In the lab, Mo (Im-3m) shows a product of resistivity and mean free path of 7.7 10⁻¹⁶ Ω m² (film, 295 K, by Fuchs' model, Fuchs-Sondheimer fit of resistivity against thickness). In the lab, unstrained Mo (Im-3m) shows a plasma energy of 7.46 eV (by Drude fit to optical constants). When molybdenum (Mo) (+2% uniaxial strain along [111]) is calculated with r2SCAN meta-GGA, the DOS within ~0.2 eV of E_F is 0.566 states/eV per atom, the average Fermi velocity is 8.400 10⁵ m/s, the directionally averaged bare plasma frequency is 8.591 eV, the ω_p (basal plane) is 8.575 eV, the ω_p ∥ c is 8.623 eV and the direction-averaged ρλ is 6.301 10⁻¹⁶ Ω m².
When hcp cadmium metal (+1.6% uniaxial strain along [0001], other dimensions held) is calculated with DFT (PBEsol), the DOS within ~0.2 eV of E_F is 0.216 states/eV per atom, the average Fermi velocity is 14.49 10⁵ m/s, the directionally averaged bare plasma frequency is 7.979 eV, the ω_p (basal plane) is 7.842 eV, the ω_p ∥ c is 8.246 eV and the direction-averaged ρλ is 12.09 10⁻¹⁶ Ω m².
We ran DFT-LDA on Al2PSb (No. 166) and found that its DOS within ~0.2 eV of E_F is 0.368 states/eV per atom and its average Fermi velocity is 8.732 10⁵ m/s.
When C2MoV (No. 166) is calculated with DFT (PBEsol), the DOS within ~0.2 eV of E_F is 0.548 states/eV per atom and the average Fermi velocity is 5.294 10⁵ m/s.